Simulation summary

compound & symmetry & case & theory & remark & result & experiment \\
\hline
MnCo2Al & Fm-3m & - & r2SCAN meta-GGA & - & density of states within about 0.4 eV of the Fermi level 0.740 states/eV per atom; spin polarisation near the Fermi level 24.56 %; largest spin moment on one atom 2.919 μB & - \\
Ir4Pt5 & I4/mmm & - & DFT (PBEsol) & - & density of states within about 0.4 eV of the Fermi level 1.377 states/eV per atom & - \\
hexagonal GaNi$_{2}$Y & P6$_{3}$/mmc, #194 & - & WC & - & density of states within about 0.4 eV of the Fermi level 0.612 states/eV per atom & - \\
tetragonal Pd$_{14}$MnHf & P4/mmm, #123 & neutral palladium vacancy (site 1 of 5), 32-atom cell & DFT (PBEsol) & doubtful: the average over energy may be far from the value at the Fermi level itself, and can even change the other way & density of states within about 0.4 eV of the Fermi level 1.063 states/eV per atom & - \\
Ag3SeF2 & Immm & neutral He interstitial, 30-atom cell & DFT (PBEsol) & - & density of states within about 0.4 eV of the Fermi level 0.227 states/eV per atom & - \\
trigonal RhCrAs & P31m, #157 & - & r2SCAN meta-GGA & not the ground state & density of states within about 0.4 eV of the Fermi level 0.517 states/eV per atom; spin polarisation near the Fermi level 42.38 %; largest spin moment on one atom 3.624 μB & RhCrAs (P-62m): ordered moment 2.21 μB (for Cr, 3.5 K, neutron powder diffraction) \\
monoclinic TiPt$_{3}$TeSe$_{7}$ & Cm, #8 & - & rVV10 & - & density of states within about 0.4 eV of the Fermi level 0.315 states/eV per atom & - \\
monoclinic PtCa$_{2}$Ge$_{2}$ & C2/m, #12 & - & r2SCAN meta-GGA & - & density of states within about 0.4 eV of the Fermi level 0.387 states/eV per atom & - \\
Mg4La2PtAg & Amm2 & neutral La vacancy (next to 3 Ag and 10 Mg), 32-atom cell & HSE06 hybrid DFT & - & density of states within about 0.4 eV of the Fermi level 0.485 states/eV per atom & - \\
γ-TiAl & P4/mmm & Ag substituting for Ti, 1 in 16 & DFT-LDA & - & density of states within about 0.4 eV of the Fermi level 0.895 states/eV per atom & - \\
Al3MnY3Ge2 & P-62m & neutral V_{Y} center, 27 atoms per supercell & DFT (PBEsol) & not the ground state & density of states within about 0.4 eV of the Fermi level 0.500 states/eV per atom; spin polarisation near the Fermi level -45.68 %; largest spin moment on one atom 2.814 μB & - \\
TaNb5 & F-43m & - & HISS & - & density of states within about 0.4 eV of the Fermi level 0.733 states/eV per atom; shear modulus (Hill average) 52.76 GPa; Young's modulus (Hill average) 145.5 GPa; highest zone-centre vibration of the computed cell 345.6 cm⁻¹; energy of mixing from Nb and Ta in the Fd-3m structure -28.08 meV/atom; Poisson's ratio (Hill average) 0.379 & - \\